Simulation summary

* cubic BaSi₂, uniaxial [001] strain of +0.5%: GW (G0W0 from r2SCAN) (remark: doubtful) calculated smallest direct gap 0.335 eV; vs measured: BaSi2 (Pnma): smallest direct gap 1.39 eV (film, 500 nm, 295 K, direct absorption edge from photocurrent spectrum)
* rubidium potassium aluminum fluoride RbKAlF₅ in Pmmm, no. 47, under +4.5% shear between [010] and [100]: HSE calculated smallest direct gap 8.505 eV
* Sc₂MgSiN₄ in I4̄2m, no. 121, at the lattice parameters of MgGa₂SiN₄: HISS calculated smallest direct gap 4.855 eV
* titanium platinum silicide TiPtSi in F4̄3m, no. 216: HSE calculated smallest direct gap 2.637 eV